First-principles data

Mg3SSeTe (space group P3m1)
functional: GGA-PBEsol
E<sub>form</sub>: -1.1 eV per atom

SnSi<sub>5</sub>C<sub>6</sub> (space group P3m1, trigonal)
functional: LAK
calculated VBM–CBM gap: 1.6 eV

NiAgAsBr (space group R3m, rhombohedral), at 4.5 GPa
functional: PBE+SOC
DOS within ~0.2 eV of E<sub>F</sub>: 0.616 states/eV per atom
avg. Fermi velocity v<sub>F</sub>: 3.435 10⁵ m/s

CsCl-type lithium auride
functional: PBE+D3(BJ)
cell volume per atom: 14 Å³/atom

ordered PbS<sub>0.6</sub>Se<sub>0.4</sub> (space group R-3m, rhombohedral), +1.5% equibiaxial strain in (0001)
functional: RPBE
cell volume per atom: 30 Å³/atom

GaIn<sub>3</sub>Sb<sub>2</sub>As<sub>2</sub> (space group P3m1, trigonal)
functional: MACE-MPA-0 (machine-learned potential)
arithmetic mean of the Voigt and Reuss shear moduli: 19.88 GPa
Young's modulus (Voigt–Reuss–Hill average): 51.96 GPa
stiffness matrix element C11: 71.11 GPa
stiffness matrix element C12: 35.61 GPa
stiffness matrix element C13: 25.43 GPa
stiffness matrix element C33: 88.96 GPa

Ga3P2As (space group Imm2), +2.4% uniaxial strain along [001], other dimensions held
functional: r²SCAN
calculated direct band gap: 1.528 eV

EuHfO2Cl2 (space group P4mm)
functional: GGA-PBEsol
largest local spin magnetic moment μ<sub>spin</sub>: 6.514 μB

lanthanum manganite (space group Pnma, orthorhombic), -0.8% equibiaxial strain in (001)
functional: SevenNet-l3i5 (machine-learned potential)
cell volume per atom: 13 Å³/atom
measured: unstrained LaMnO3 (Pnma): volume 12.12 Å³/atom (diffraction)

ZrRuB (space group P-62m)
functional: GGA-PBEsol
cell volume per atom: 13 Å³/atom

TiSnSr<sub>2</sub>O<sub>6</sub> (space group P4/mmm, tetragonal)
functional: revTPSS
remark: doubtful
average electron effective mass: 0.66 m_e

ZrHf<sub>2</sub>SiO<sub>8</sub> (space group Amm2, orthorhombic)
functional: PET-OMat-S (machine-learned potential)
cell volume per atom: 11 Å³/atom